At the SG4 level, ZnPt4La (P-6m2, no. 187) shows a calculated bandgap energy of 0.0 eV.

At the EV93 level, CdIn2SiO6 (R-3) shows a calculated bandgap energy of 1.7 eV.

At the GLLB-SC level, ordered SrTe0.6S0.2Se0.2 (Cm, no. 8) shows a calculated bandgap energy of 3.5 eV.

According to PBEsol, NaSr4B3N6 (Im-3m) has a calculated bandgap energy of 1.9 eV.

At the PBEsol level, MnSrCs2I2Br4 (I4/mmm, no. 139) shows a calculated bandgap energy of 1.9 eV.

As measured, SbO2 (Pna21) has a band gap of 3.26 eV (powder, UV-vis absorption at room temperature). At the HSE06+D3(BJ) level, SbO2 (antimony tetroxide) (C2/m, no. 12) shows a calculated bandgap energy of 3.3 eV.

At the vdW-DF-C09 level, SrGeP2 (I-42d, no. 122) shows a calculated bandgap energy of 0.6 eV.

At the r2SCAN+SOC level, Ag2ZnSiO4 (Pc) (-3% biaxial strain in the (001) plane) shows a calculated bandgap energy of 0.9 eV.

At the HSE06+D3(BJ) level, ordered MoS1.25Se0.75 (Cm, no. 8) shows a calculated bandgap energy of 1.3 eV.

According to WC, ScBaGeF (P4/nmm, no. 129) (+1% biaxial strain in the (110) plane) has a calculated bandgap energy of 0.6 eV.

Measurements on ZnS (sphalerite, F-43m) find a band gap of 3.8 eV (p-type). At the GW (G0W0@r2SCAN) level, cubic zinc sulfide (+0.8% biaxial strain in the (110) plane) shows a calculated bandgap energy of 3.5 eV.

According to PBEsol, PdNi2Ti2 (C2/m, no. 12) has a calculated bandgap energy of 0.0 eV.

When CaZnOS (P63mc) is measured, the band gap is 3.7 eV (hexagonal). At the HSE06 level, CaZnOS (calcium zinc oxysulfide) (P63mc, no. 186) shows a calculated bandgap energy of 4.1 eV.

According to LDA, Mo2Nb2CN2 (Imm2, no. 44) has a calculated bandgap energy of 0.0 eV.

At the HSE06 level, NbGaBa2O6 (Fm-3m, no. 225) shows a calculated bandgap energy of 4.9 eV.

According to DSH, PbCs2Sb2 (Ibam, no. 72) has a calculated bandgap energy of 1.2 eV.

At the SOGGA level, WNb2CN2 (Amm2, no. 38) (+3% shear strain between [010] and [001]) shows a calculated bandgap energy of 0.0 eV.

According to TASK, Bi2BaS4 (Cmcm, no. 63) has a calculated bandgap energy of 1.8 eV.

At the HSE06 level, In2Al2N3As (Cm) (on the lattice of In2Al2N3P) shows a calculated bandgap energy of 0.0 eV.

At the PBEsol level, SrBa2O3 (Cmcm, no. 63) shows a calculated bandgap energy of 2.6 eV.

According to HSE06, AuSrSb (F-43m, no. 216) has a calculated bandgap energy of 0.0 eV.

At the PBEsol+DMFT level, AuMnO2 (C2/m) (on the lattice of AgMnO2) shows a calculated bandgap energy of 1.1 eV.

At the B3LYP level, AlZnAsSe (R3m, no. 160) (-1% biaxial strain in the (0001) plane) shows a calculated bandgap energy of 2.8 eV.

At the HSE06 level, PbB2SO2F2 (Cm) shows a calculated bandgap energy of 4.0 eV.

At the GFN1-xTB (tight binding) level, ordered Ge0.5Si0.5C (P-6m2, no. 187) (at 1.5 GPa) (remark: doubtful: it relaxed to a cell whose proportions differ from the given one's by over 8%) shows a calculated bandgap energy of 2.0 eV.

At the r2SCANh level, SnC (tin carbide) (P42/mnm, no. 136) shows a calculated bandgap energy of 1.8 eV.

According to vdW-DF-cx, ordered Cd0.25Zn0.75S0.75Se0.25 (R3m, no. 160) (+3% shear strain between [0001] and [11-20]) has a calculated bandgap energy of 1.3 eV.

At the r2SCAN level, ordered Mg0.5Cd1.5Pd (P6/mmm, no. 191) (on the lattice of MgPd2Zn3) shows a calculated bandgap energy of 0.0 eV.

According to PBEsol, PdNi2Co (R-3m, no. 166) has a calculated bandgap energy of 0.0 eV.

According to LDA, ZnSb2 (Pna21) has a calculated bandgap energy of 0.6 eV.

At the rev-vdW-DF2 level, ZrTe (zirconium monotelluride) (I41md, no. 109) shows a calculated bandgap energy of 0.0 eV.

In experiments on unstrained NbSe2 (trigonal prismatic polymorph), the band gap is 0 eV (a metal, no gap). At the HSE12s level, 3R-NbSe2 (R3m) (+0.5% biaxial strain in the (0001) plane) shows a calculated bandgap energy of 0.0 eV.